{"compound": "sodium metaborate", "space_group": "I-42d", "method": "DFT (PBEsol)", "formation energy from the elements [eV/atom]": -2.25, "measured": "NaBO2 (R-3c): formation enthalpy -977 kJ/mol (298 K)"}
{"compound": "anti-CdI2-type Ti2O", "space_group": "P-3m1", "system": "+4.5% shear strain between [11-20] and [1-100]", "method": "PET-OMat-S (machine-learned potential)", "remark": "without LO-TO splitting", "top zone-centre optical mode [cm-1]": 511}
{"compound": "indium monophosphide", "space_group": "P-6m2", "method": "RPA@r2SCAN", "total energy per atom referenced to the zinc-blende (B3) structure [meV/atom]": 445.5}
{"compound": "hexagonal molybdenum monophosphide", "method": "PET-MAD-S 1.6 (machine-learned potential)", "mean atomic volume [Å³ per atom]": 14.4, "measured": "volume 14.35 Å³/atom (diffraction)"}
{"compound": "Sr2Lu2Cu2Se3S3", "space_group": "Cm", "system": "+1.5% uniaxial strain along [010]", "method": "DFT (PBEsol)", "remark": "doubtful", "mean electronic dielectric constant ε∞": 7.481, "polarization-averaged long-wavelength refractive index": 2.735}
{"compound": "Li2YBiTe4", "space_group": "P2/m", "method": "rMS-RPBEl", "formation energy from the elements [eV/atom]": -0.94}
{"compound": "Sr2HfO4", "space_group": "Pbam", "system": "+3% biaxial strain in the (001) plane", "method": "r2SCAN+D3(BJ)-ATM", "strain-induced change in total energy [meV/atom]": 20.17, "mean in-plane stress (negative in compression) [GPa]": 6.983}
{"compound": "Hf2VNbN4", "space_group": "P3m1", "method": "MACE-MPA-0 (machine-learned potential)", "min. optical phonon freq. at Γ (imag. as negative) [cm-1]": 89.43}
{"compound": "Fe2NiSn", "space_group": "F-43m", "method": "PET-OMat-S (machine-learned potential)", "Hill-averaged shear modulus GH [GPa]": 50.73, "Young's modulus (Voigt–Reuss–Hill average) [GPa]": 135.6, "elastic constant C11 [GPa]": 164.8, "elastic constant C12 [GPa]": 124.4, "elastic constant C44 [GPa]": 92.24, "Hill-averaged Poisson ratio": 0.336}
{"compound": "V3Ag4", "space_group": "P6/mmm", "method": "DFT (PBEsol)", "elastic constant C33 [GPa]": 252.6, "elastic constant C44 [GPa]": 33.10, "Hill-averaged Poisson ratio": 0.353, "longitudinal acoustic velocity (polycrystalline average) [km/s]": 4.803, "speed of sound (shear waves, polycrystal) [km/s]": 2.286, "elastic Debye temperature θD [K]": 310.0}
{"compound": "PbZn3S4", "space_group": "I-42m", "method": "DFT-LDA", "conduction-band effective mass [m_0]": 0.41}
{"compound": "MgZrRuAu", "space_group": "P4mm", "method": "DFT (PBEsol)", "ρ0λ averaged over transport directions [10⁻¹⁶ Ω m²]": 12.57, "basal-plane ρλ [10⁻¹⁶ Ω m²]": 16.11, "out-of-plane (c-axis) ρλ product [10⁻¹⁶ Ω m²]": 8.733, "Hill-averaged Poisson ratio": 0.337, "longitudinal acoustic velocity (polycrystalline average) [km/s]": 4.336, "speed of sound (shear waves, polycrystal) [km/s]": 2.149}
{"compound": "BaCd2Ge2", "space_group": "I4/mmm", "method": "BEEF-vdW", "formation energy from the elements [eV/atom]": -0.35}
{"compound": "ordered BaTeSe0.5S0.5", "space_group": "P1", "method": "GW (G₀W₀@r2SCAN)", "theoretical electronic band gap [eV]": 1.84}
{"compound": "SrSi4O9", "space_group": "C2", "method": "DFT (PBEsol)", "formation energy from the elements [eV/atom]": -2.91}
{"compound": "beta-cristobalite silicon(IV) oxide", "space_group": "I-42d", "system": "biaxial ε∥ = +3%, (110) plane", "method": "non-SCC DFTB (tight binding)", "strain-induced change in total energy [meV/atom]": 7.946, "mean in-plane stress (negative in compression) [GPa]": 2.928}
{"compound": "CsPSSe2", "space_group": "Immm", "system": "uniaxially strained by -1.6% along [100]", "method": "DFT (PBEsol)", "min. optical phonon freq. at Γ (imag. as negative) [cm-1]": 27.26}
{"compound": "Cd2BeS2Te", "space_group": "I-4m2", "method": "r2SCAN meta-GGA", "min. optical phonon freq. at Γ (imag. as negative) [cm-1]": 34.58}
{"compound": "In5As2Sb3", "space_group": "I-4m2", "method": "revTPSS", "theoretical electronic band gap [eV]": 0.00, "measured": "InAs0.4Sb0.6 (alloy, F-43m): optical gap 0.1 eV (298 K, approximate composition of gap minimum; may be raised by Moss-Burstein shift, optical absorption)"}
{"compound": "ordered Ba0.5Ca0.5ZnIn", "space_group": "P-3m1", "method": "PET-OMat-S (machine-learned potential)", "formation energy from the elements [eV/atom]": -0.38}
{"compound": "rock-salt SnAs", "space_group": "Fm-3m", "method": "PET-OMAD-S (machine-learned potential)", "Hill-averaged shear modulus GH [GPa]": 29.37, "Young's modulus (Voigt–Reuss–Hill average) [GPa]": 77.20, "elastic constant C11 [GPa]": 134.7, "elastic constant C12 [GPa]": 36.55, "elastic constant C44 [GPa]": 20.55, "Hill-averaged Poisson ratio": 0.314}
{"compound": "Ca2PtAuP2", "space_group": "P-6m2", "system": "(001) plane strained biaxially by +4.5%, remaining dimensions unchanged", "method": "optPBE-vdW", "density of states within about 0.2 eV of the Fermi energy [states/eV per atom]": 0.344, "strain-induced change in total energy [meV/atom]": 38.00, "mean in-plane stress (negative in compression) [GPa]": 5.943}
{"compound": "Ba4N2HI", "space_group": "R-3m", "system": "uniaxially strained by +1.5% along [0001]", "method": "r2SCAN meta-GGA", "strain-induced change in total energy [meV/atom]": 1.004, "axial stress under uniaxial loading (tensile positive) [GPa]": 0.775}
{"compound": "VW3", "space_group": "Fm-3m", "method": "WC", "density of states within about 0.2 eV of the Fermi energy [states/eV per atom]": 0.420, "average Fermi velocity [10⁵ m/s]": 7.050}
{"compound": "TlAlPAs", "space_group": "R3m", "method": "r2SCAN meta-GGA", "theoretical Eg^dir [eV]": 0.361}
{"compound": "VRuGa", "space_group": "I4mm", "method": "DFT (PBEsol)", "density of states within about 0.2 eV of the Fermi energy [states/eV per atom]": 0.503, "average Fermi velocity [10⁵ m/s]": 3.328, "Hill-averaged shear modulus GH [GPa]": 97.26, "Young's modulus (Voigt–Reuss–Hill average) [GPa]": 253.5, "elastic constant C11 [GPa]": 330.6, "elastic constant C12 [GPa]": 149.3}
{"compound": "MgHfZn4", "space_group": "P6/mmm", "method": "rMS-RPBEl", "density of states within about 0.2 eV of the Fermi energy [states/eV per atom]": 0.292}
{"compound": "Ag2InScSe3S", "space_group": "P1", "method": "DFT (PBEsol)", "min. optical phonon freq. at Γ (imag. as negative) [cm-1]": 21.41}
{"compound": "Ba2SrCaAg", "space_group": "P4/mmm", "method": "optB86b-vdW", "density of states within about 0.2 eV of the Fermi energy [states/eV per atom]": 0.967}
{"compound": "Cu2CdSiS2Te2", "space_group": "C2", "method": "BEEF-vdW", "bulk modulus [GPa]": 53}
{"compound": "CuAlSeTe", "space_group": "Cc", "method": "PET-OMAD-S (machine-learned potential)", "mean atomic volume [Å³ per atom]": 24.0}
{"compound": "Ta2Pd", "space_group": "P4/nmm", "system": "+0.75% shear strain between [001] and [100]", "method": "PET-OMAD-S (machine-learned potential)", "min. optical phonon freq. at Γ (imag. as negative) [cm-1]": 76.99}